DFT results

1. FeC4O4 (space group Ibam), +2% uniaxial strain along [100]: mBJ computed VBM–CBM gap 2.90 eV
2. Cu3SO4F (space group P-43m): PBEsol computed VBM–CBM gap 0.00 eV
3. YRbS2 (space group R-3m), +1.2% shear strain between [11-20] and [0001]: LDA computed VBM–CBM gap 2.34 eV [experiment: YRbS2 (R-3m): band gap = 4.04 eV (doped, band edge in photoluminescence excitation)]
4. OF2 (space group Pnma), at 6 GPa: mTASK computed VBM–CBM gap 4.07 eV